## Ra<sub>2</sub>YIrO<sub>6</sub> in Fm-3m, no. 225
r2SCAN results
density of states at the Fermi level with spin-orbit coupling: 0.28 per eV per atom

## CsCeMo2O8 in P-3m1
r2SCAN+U results
mean Cs Bader volume: 37.1 Å^3
mean Ce Bader volume: 19.0 Å^3
mean Mo Bader volume: 11.6 Å^3
mean O Bader volume: 20.4 Å^3

## Sr2AgNpS5 in Cmc21
r2SCAN results
m<sub>e</sub>*: 5.90 mₑ

## ScSbTe in I4/mmm, no. 139
r2SCAN+rVV10 results
ε<sub>1</sub> at 633 nm: 3.7
imaginary permittivity ε″ at 633 nm: 16

## Ta<sub>2</sub>MoIr in P4/mmm, no. 123
r2SCAN results
Drude plasma energy ħΩ_p: 5.27 eV
root-mean-square Fermi velocity: 5.79 ×10⁵ m/s
bulk resistivity × electron mean free path: 10.7 ×10⁻¹⁶ Ω m²
smallest principal plasma frequency: 4.94 eV
max. plasma freq.: 5.86 eV
ρ<sub>0λ</sub> along the best axis: 8.47 ×10⁻¹⁶ Ω m²

## Ba<sub>3</sub>(PO<sub>4</sub>)<sub>2</sub> in P2<sub>1</sub>/c, no. 14
r2SCAN results
volume: 20.1 Å3/atom
observed: Ba3(PO4)2 (R-3m): volume 14.63 Å³/atom (300 K, diffraction)

## Ag<sub>5</sub>F<sub>8</sub> in C2/m, no. 12
r2SCAN results
Drude plasma energy ħΩ_p: 1.03 eV
root-mean-square Fermi velocity: 1.60 ×10⁵ m/s
bulk resistivity × electron mean free path: 83.9 ×10⁻¹⁶ Ω m²
smallest principal plasma frequency: 0.37 eV
max. plasma freq.: 1.58 eV
ρ<sub>0λ</sub> along the best axis: 40.9 ×10⁻¹⁶ Ω m²

## Ni<sub>6</sub>SiAs in P4/mmm, no. 123
r2SCAN results
bare conduction-electron plasma energy E<sub>p</sub>: 2.92 eV
lowest of the three principal unscreened plasma energies: 2.62 eV
energy of the lowest plasmon mode: 19.74 eV
negative of the ratio of the real to the imaginary part of the permittivity at 633 nm: 0.49
total solar absorptance of an opaque surface: 37 %
luminous transmittance T<sub>lum</sub> for a 10 nm thin film: 19 %

## Mg<sub>4</sub>NiGa<sub>3</sub> in Pmm2, no. 25
r2SCAN results
Drude plasma energy ħΩ_p: 5.49 eV
root-mean-square Fermi velocity: 8.11 ×10⁵ m/s
bulk resistivity × electron mean free path: 14.6 ×10⁻¹⁶ Ω m²
smallest principal plasma frequency: 3.27 eV
max. plasma freq.: 6.84 eV
ρ<sub>0λ</sub> along the best axis: 10.8 ×10⁻¹⁶ Ω m²

## HfGeTe in P4/nmm, no. 129
r2SCAN+rVV10 results
N_5d(E<sub>F</sub>) of Hf in states/(eV·Hf atom): 0.33
N_4s(E<sub>F</sub>) of Ge in states/(eV·Ge atom): 0.022
N_4p(E<sub>F</sub>) of Ge in states/(eV·Ge atom): 0.12
N_5s(E<sub>F</sub>) of Te in states/(eV·Te atom): 0.007
N_5p(E<sub>F</sub>) of Te in states/(eV·Te atom): 0.074

## Sc<sub>3</sub>CSbN in P-3m1, no. 164
r2SCAN results
volume: 15.8 Å3/atom

## BaAuAl<sub>2</sub> in R3m, no. 160
r2SCAN results
ε<sub>1</sub> at 633 nm: -0.43
imaginary permittivity ε″ at 633 nm: 8.7

## SnAs3 in Pmm2
r2SCAN results
arsenic 4p band centre (filled states only, Fermi level at zero): -3.63 eV

## K<sub>3</sub>SnTe<sub>3</sub> in P2<sub>1</sub>/c, no. 14
r2SCAN+rVV10 results
mean K Bader volume: 24.0 Å^3
mean Sn Bader volume: 26.6 Å^3
mean Te Bader volume: 58.3 Å^3

## Li3PS4 in Pmn21
r2SCAN results
mean Li Bader volume: 3.7 Å^3
mean P Bader volume: 10.3 Å^3
mean S Bader volume: 34.0 Å^3

## Sc2IrIn in P4/mmm
r2SCAN results
product of resistivity and electron mean free path along the least favourable axis: 18.5 ×10⁻¹⁶ Ω m²